Calculations on vacancy-ordered double perovskite Rb₂TeBr₆ with HSE06, corrected for spin-orbit coupling yield a theoretical direct band gap of 2.80 eV.

With r²SCANh, we obtain for SrMgSnSe₄ (Fdd2) a volume per atom of 29.2 Å³/atom. As measured, it has a volume of 28.47 Å³/atom (293 K, diffraction).